[r2SCAN] Tl2Rh5O10 (thallium rhodium oxide) in P21/m, (010) slab: surface energy = 0.2 J m-2
[the study of a defect in HSE06 (with r2SCAN+rVV10's lattice and size correction)] Se2S6 in Fddd, As on Se's site: E_C − E_D (HSE06) = 2.30 eV, HSE06 defect acceptor level above the VBM = 2.00 eV, distance of the deepest charge transition level from the closer band edge, calculated with HSE06 = 0.83 eV
[r2SCAN] PbIn2O5 (lead indium oxide) in Cmcm: volume = 15 A^3/atom
[DD-RSH-CAM with spin-orbit coupling] ilmenite-type magnesium metastannate in R-3: calculated excess of the smallest direct bandgap over the fundamental bandgap at the DD-RSH-CAM level = 0.22 eV
[r2SCAN] TaWCN in P3m1: E_form = -0.7 eV/atom
[PBEsol] intermetallic Hf2Bi in P63/mmc: E_form = -0.1 eV/atom
[r2SCAN] rhombohedral copper scandium oxide: calculated band gap = 2.5 eV; vs measured: optical gap = 3.88 eV (3-layer polytype, powder, UV-vis absorption spectra)
[r2SCAN] LaCeN2 (lanthanum cerium nitride) in R-3m: E_form = -1.6 eV/atom